We ran r2SCAN0 on C16 Zr$_2$Ni and found that its spin contribution to the Ni magnetic moment is 0.47 Bohr magnetons. When TaNi3 (P21/m) is calculated with HSE06+D3, the spin contribution to the Ni magnetic moment is 0.00 Bohr magnetons. When Ni3(BO3)2 (Pnnm) is calculated with RPBE, the spin contribution to the Ni magnetic moment is 1.57 Bohr magnetons. When Heusler Ni$_2$TiAl is calculated with LDA, the spin contribution to the Ni magnetic moment is 0.00 Bohr magnetons. We ran RPBE on Ni31Si12 (P321) and found that its spin contribution to the Ni magnetic moment is 0.00 Bohr magnetons. When NiNb2O6 (Pbcn) is calculated with r2SCAN+D4, the spin contribution to the Ni magnetic moment is 1.65 Bohr magnetons. We ran vdW-DF3-opt2 on Ni$_3$S$_4$ (Fd-3m) and found that its spin contribution to the Ni magnetic moment is 0.00 Bohr magnetons. We ran r²SCAN on Heusler Ni2HfAl (Fm-3m) and found that its spin contribution to the Ni magnetic moment is 0.00 Bohr magnetons. When NiS (hexagonal, P63/mmc) is measured, the ordered moment is 1.7 μB (for Ni, neutron diffraction). We ran revPBE+D3 on millerite (NiS) (R3m) (remark: D3 may have made this false) and found that its spin contribution to the Ni magnetic moment is 0.00 Bohr magnetons. We ran r2SCAN0 on Li$_3$NiCoMnO$_6$ (C2) and found that its spin contribution to the Ni magnetic moment is 1.72 Bohr magnetons and its spin contribution to the Mn magnetic moment is 2.67 Bohr magnetons. As measured, NaNiO2 (C2/m) has an ordered moment of 1 μB (monoclinic Jahn-Teller distorted layered structure, powder, for Ni, neutron diffraction). We ran vdW-DF3-opt2 on O'3-NaNiO$_2$ and found that its spin contribution to the Ni magnetic moment is 0.69 Bohr magnetons. In experiments on NiPS3 (C2/m), the ordered moment is 1.05 μB (monoclinic layered honeycomb, for Ni, quoted from earlier experiment). We ran LAK on NiPS$_3$ (C2/m) and found that its spin contribution to the Ni magnetic moment is 1.52 Bohr magnetons. We ran revPBE+D3 on 1T-NiTe$_2$ (P-3m1) (remark: D3 may have made this false) and found that its spin contribution to the Ni magnetic moment is 0.00 Bohr magnetons. When CaCu5-type LaNi$_5$ is calculated with HSE06+D3, the spin contribution to the Ni magnetic moment is 0.70 Bohr magnetons. Measurements on Ni3Al (Pm-3m) find an ordered moment of 0.075 μB (cubic Cu3Au type (L1_2), for Ni, magnetisation). We ran vdW-DF-cx on γ′-Ni3Al (Pm-3m) and found that its spin contribution to the Ni magnetic moment is 0.26 Bohr magnetons. Experimentally, Ni3V2O8 (Cmce) has an ordered moment of 2.28 μB (single crystal, for Ni, 0.1 K, single-crystal neutron diffraction). We ran MS2 on Ni$_3$V$_2$O$_8$ (Cmce) and found that its spin contribution to the Ni magnetic moment is 1.58 Bohr magnetons.